Simulation summary

- WGe₂ (tungsten germanide) (space group I4/mmm, tetragonal): DFT (PBE) mean atomic volume 15.4 Å³ per atom
- NiS (nickel sulfide) (space group P4₂/mmc, tetragonal): PET-OMat-S (machine-learned potential) mean atomic volume 15.8 Å³ per atom [experimental value: NiS (R3m): volume 14.02 Å³/atom (diffraction)]
- GaLuIn₂O₆ (gallium lutetium indium oxide) (space group R3, rhombohedral): DFT (PBEsol) mean atomic volume 12.1 Å³ per atom
- Cs₂LiGaCl₆ (cesium lithium gallium chloride) (space group R-3m, rhombohedral): MACE-MPA-0 (machine-learned potential) mean atomic volume 28.1 Å³ per atom